Computed values

Ti2NbIn (Fm-3m) | r2SCAN | largest atomic moment: 0.58 μB | magnetisation: 0.00 T | size of the spin polarisation at Fermi level: 0.0 % | lead of parallel spins over the best other order: -6 meV per magnetic atom
PaH2 (I4/mmm) | r2SCAN (remark: the magnetic order is undecided) | largest atomic moment: 0.25 μB | magnetisation: 0.14 T | size of the spin polarisation at Fermi level: 10 % | lead of parallel spins over the best other order: 1 meV per magnetic atom
Zr3Co2Pd (P4/mmm) | r2SCAN | largest atomic moment: 1.57 μB | magnetisation: 0.00 T | size of the spin polarisation at Fermi level: 0.0 % | lead of parallel spins over the best other order: -20 meV per magnetic atom
Mn2AgHg (Fm-3m) | r2SCAN | largest atomic moment: 4.25 μB | magnetisation: 0.00 T | size of the spin polarisation at Fermi level: 0.0 % | lead of parallel spins over the best other order: -39 meV per magnetic atom
CaSc2I6 (P312) | r2SCAN+rVV10 | largest atomic moment: 0.44 μB | magnetisation: 0.00 T
Ni6SnTe2 (I4mm) | r2SCAN (remark: the magnetic order is undecided) | largest atomic moment: 0.14 μB | magnetisation: 0.02 T | size of the spin polarisation at Fermi level: 12 % | lead of parallel spins over the best other order: 0.0 meV per magnetic atom
KFeSe2 (C2/m) | r2SCAN | largest atomic moment: 3.33 μB | magnetisation: 0.00 T | lead of parallel spins over the best other order: -528 meV per magnetic atom [experimental value: KFeSe2 (C2/c): ordered moment = 3 μB (for Fe, moment perpendicular to chain)]
PaZn2Al2 (I4/mmm) | r2SCAN | largest atomic moment: 0.91 μB | magnetisation: 0.15 T | size of the spin polarisation at Fermi level: 46 % | lead of parallel spins over the best other order: 5 meV per magnetic atom
TlSr2F2 (I4/mmm) | r2SCAN+rVV10 | largest atomic moment: 0.57 μB | magnetisation: 0.00 T | lead of parallel spins over the best other order: -55 meV per magnetic atom
LaTiOS2 (Pnma) | r2SCAN+rVV10 | largest atomic moment: 0.53 μB | magnetisation: 0.00 T | lead of parallel spins over the best other order: -34.8 meV per magnetic atom
Mn3BN (Cmcm) | r2SCAN | largest atomic moment: 2.83 μB | magnetisation: 0.00 T | size of the spin polarisation at Fermi level: 0.0 % | lead of parallel spins over the best other order: -21 meV per magnetic atom
HfAu2 (I4/mmm) | r2SCAN (remark: the magnetic order is undecided) | largest atomic moment: 0.09 μB | magnetisation: 0.04 T | size of the spin polarisation at Fermi level: 28 % | lead of parallel spins over the best other order: 4 meV per magnetic atom
YZrSi (P4/nmm) | r2SCAN | largest atomic moment: 0.08 μB | magnetisation: 0.00 T | size of the spin polarisation at Fermi level: 14 %
Mn4SeS3 (P4/mmm) | r2SCAN+rVV10 | largest atomic moment: 4.30 μB | magnetisation: 0.00 T | lead of parallel spins over the best other order: -113 meV per magnetic atom
1T-NbTe2 (P-3m1) | r2SCAN+rVV10 (remark: the magnetic order is undecided) | largest atomic moment: 0.21 μB | magnetisation: 0.00 T | size of the spin polarisation at Fermi level: 0.0 % | lead of parallel spins over the best other order: -2 meV per magnetic atom
antiperovskite Fe3PtN | r2SCAN | largest atomic moment: 2.66 μB | magnetisation: 1.79 T | size of the spin polarisation at Fermi level: 71 % | lead of parallel spins over the best other order: 94 meV per magnetic atom [experimental value: saturation moment per atom = 1.55 μB]
Fe3Ge (Fm-3m) | PBE | largest atomic moment: 2.56 μB | magnetisation: 1.36 T | size of the spin polarisation at Fermi level: 13 % | lead of parallel spins over the best other order: 60 meV per magnetic atom [experimental value: saturation moment per atom = 1.323 μB (saturation magnetisation); Fe3Ge (Pm-3m): ordered moment = 2.2 μB (for Fe, by magnetisation measurements)]
Li3CoMoO5 (P-1) | r2SCAN+U (remark: the magnetic order is undecided) | largest atomic moment: 2.57 μB | magnetisation: 0.00 T | lead of parallel spins over the best other order: -11 meV per magnetic atom
GdCo2B6 (Immm) | r2SCAN | largest atomic moment: 6.94 μB | magnetisation: 0.00 T | size of the spin polarisation at Fermi level: 0.0 % | lead of parallel spins over the best other order: -4.1 meV per magnetic atom
BaRuB (P4/nmm) | PBEsol | largest atomic moment: 0.08 μB | magnetisation: 0.09 T | size of the spin polarisation at Fermi level: 24 %
Ti2NiB2 (Cmmm) | r2SCAN (remark: the magnetic order is undecided) | largest atomic moment: 0.22 μB | magnetisation: 0.00 T | size of the spin polarisation at Fermi level: 0.0 % | lead of parallel spins over the best other order: -2 meV per magnetic atom
IrO2 (P-3m1) | r2SCAN (remark: the magnetic order is undecided) | largest atomic moment: 0.18 μB | magnetisation: 0.13 T | size of the spin polarisation at Fermi level: 7 % | lead of parallel spins over the best other order: 1 meV per magnetic atom
ScVPt (F-43m) | PBE | largest atomic moment: 2.01 μB | magnetisation: 0.00 T | size of the spin polarisation at Fermi level: 0.0 % | lead of parallel spins over the best other order: -182 meV per magnetic atom
Fe3Ru4Ge (Im-3m) | r2SCAN | largest atomic moment: 3.18 μB | magnetisation: 0.00 T | size of the spin polarisation at Fermi level: 0.0 % | lead of parallel spins over the best other order: -81 meV per magnetic atom